[optB88-vdW] CaH4O4Zn, sheet: electron affinity = 1.38 eV
[DFT (PBEsol)] chalcopyrite MgN2Si, +1% [001] uniaxial strain, lateral dimensions fixed: hole mass (harmonic mean over directions) = 1.455 m_e, energy relative to the unstrained cell = 0.640 meV/atom, uniaxial stress, positive in tension = 1.935 GPa
[PET-MAD-S 1.6 (machine-learned potential)] BN3ScY [C2/m]: volume = 10.8 Å³/atom
[PET-OMAD-S (machine-learned potential)] hcp Ag [P63/mmc], started as hcp: bulk modulus = 115 GPa [observed: Ag (fcc, Fm-3m): bulk modulus = 103 GPa (polycrystal)]
[MACE-MPA-0 (machine-learned potential)] F3HgNi [Pm-3m]: lowest optical phonon at the zone centre (negative if imaginary) = 49.11 cm⁻¹
[DFT (PBEsol)] GaLiMo2O8 [P-1], -3.6% (010) biaxial strain: volume = 12.4 Å³/atom [observed: unstrained GaLiMo2O8 (P-1): volume = 12.93 Å³/atom (293 K, diffraction)]
[DFT (PBE)] alpha-Ti: bulk modulus = 112 GPa [observed: bulk modulus = 109.4 GPa (isothermal, piston-cylinder compression)]
[DFT (LDA)] ordered Hf0.25Ti0.75Si0.75Ge0.25 [Pm]: formation energy = -0.82 eV/atom
[DFT (PBE)] NiSi2Zr [Pmn2_1], -3% uniaxial deformation along [001]: longest distance from Ni to its first shell of neighbours = 2.568 Å, mean transverse strain = 0.822 %
[DFT (r2SCAN)] CoPt3Si8 [Cmmm]: density of states within about 0.4 eV of the Fermi level = 0.165 states/eV per atom
[DFT (LDA)] Pb4S3Se [Cmmm]: volume = 25.1 Å³/atom
[DFT (PBEsol)] moissanite-6H (CSi): lattice constant a = 3.080 Å, lattice constant c = 15.12 Å, density = 3.216 g/cm³, mean distance to the nearest neighbour = 1.886 Å, shortest distance from Si to another atom = 1.885 Å [observed: a = 3.075, c = 15.06 Å (6H), density = 3.211 g/cm³ (6H, theoretical full density)]
[rev-vdW-DF2] BN [Fmm2], -1.2% uniaxial deformation along [100]: hole mass (harmonic mean over directions) = 0.914 m_e, energy relative to the unstrained cell = 3.487 meV/atom, uniaxial stress, positive in tension = -10.27 GPa
[PET-OMat-S (machine-learned potential)] ordered Ba0.5Ca0.5MnO3 [P4/mmm] (remark: not the ground state): volume = 11.9 Å³/atom
[WC] LiCo6N4 [P-6m2]: magnetic moment = 0.25 μB/atom
[SCAN] CNNbV [P3m1], +3% (0001) biaxial strain: density of states within about 0.2 eV of the Fermi level = 0.591 states/eV per atom, mean Fermi velocity = 3.462 10⁵ m/s, energy relative to the unstrained cell = 34.66 meV/atom, mean in-plane stress, positive in tension = 18.13 GPa
[MACE-MPA-0 (machine-learned potential)] ordered CaTe0.5Se0.5 [P4mm], 50% unlike-species pairs, P4mm ordering: volume = 29.8 Å³/atom
[DFT (LDA)] α-quartz SiO2 [P3221]: volume = 11.8 Å³/atom [observed: volume = 12.56 Å³/atom (diffraction)]
[DFT (r2SCAN)] Mo4Ti3 [C2/m]: density = 7.879 g/cm³, mean distance to the nearest neighbour = 2.669 Å, lattice constant a = 10.05 Å, lattice constant b = 3.152 Å, lattice constant c = 7.094 Å, β of the conventional cell = 98.58 °
[DFT (PBE)] ordered Mg0.5Cd0.5Ag [Fm-3m]: density of states within about 0.2 eV of the Fermi level = 0.261 states/eV per atom, mean Fermi velocity = 13.78 10⁵ m/s
[AM05] CrN4NbTa2 [P3m1], +3.6% (0001) biaxial strain (remark: doubtful): density of states within about 0.2 eV of the Fermi level = 0.471 states/eV per atom, energy relative to the unstrained cell = 27.68 meV/atom, mean in-plane stress, positive in tension = 8.600 GPa
[DFT (PBE)] hexagonal AsRb3, +1% (0001) biaxial strain: lattice constant a = 6.236 Å, lattice constant c = 10.85 Å, density = 3.011 g/cm³, mean distance to the nearest neighbour = 3.565 Å, shortest distance from Rb to its first shell of neighbours = 3.554 Å, longest distance from Rb to its first shell of neighbours = 4.058 Å [observed: unstrained AsRb3 (P63/mmc): a = 6.05, c = 10.73 Å (powder, X-ray diffraction)]
[DFT (LDA)] ordered In0.5Ga0.5P0.5Sb0.25As0.25 [Pm], 62% unlike-species pairs, Pm ordering: theoretical band gap = 0.00 eV
[DFT (PBE)] Co2Fe3Ni [P4/mmm], +1% (100) biaxial strain: magnetic moment = 2.09 μB/atom
[SCAN] C4NbTa2W [P-6m2], -1% (0001) biaxial strain: density of states within about 0.2 eV of the Fermi level = 0.610 states/eV per atom
[DFT (PBE)] Co2IrRu [P4/mmm] (remark: without LO-TO splitting): highest zone-center phonon = 215 cm-1
[DFT (PBEsol)] ordered YCI0.5Br0.5, sheet: density of states within about 0.2 eV of the Fermi level = 0.304 states/eV per atom
[DFT (PBE)] MgMnF4 [Cmmm], +3% uniaxial strain along [010]: largest spin moment on one atom = 4.482 μB, energy relative to the unstrained cell = 3.909 meV/atom, uniaxial stress, positive in tension = 3.820 GPa
[DFT (PBEsol)] Al2CrFeGe2 [P-4m2], +1% (100) biaxial strain: lattice constant c = 5.804 Å, density = 5.789 g/cm³, mean distance to the nearest neighbour = 2.508 Å, shortest distance from Al to its first shell of neighbours = 2.550 Å, longest distance from Al to its first shell of neighbours = 2.758 Å, strain normal to the (100) plane = -0.779 %
[DFT (PBEsol)] ordered Mg0.5Cd0.5ZnSiO4 [C2], -0.5% (010) biaxial strain: electron effective mass = 0.34 m_e
[DFT (PBE)] O3W [P-42_1m], -1.2% (001) biaxial strain: energy relative to the unstrained cell = 3.102 meV/atom, mean in-plane stress, positive in tension = -2.962 GPa
[DFT (PBE)] NbO8Ti3 [C2/m], +2.4% (001) biaxial strain (remark: doubtful): density of states within about 0.4 eV of the Fermi level = 0.372 states/eV per atom